## L21 Ru2FeSn
DFT (PBEsol) results
elastic constant C12: 177.1 GPa
elastic constant C44: 116.3 GPa
largest spin moment on one atom: 3.066 μB
Poisson's ratio (Hill average): 0.314
longitudinal speed of sound in a polycrystal: 5.718 km/s
transverse speed of sound in a polycrystal: 2.980 km/s
lab value: ordered moment 3.16 μB (for Fe, at 15 K, by neutron diffraction, on a powder)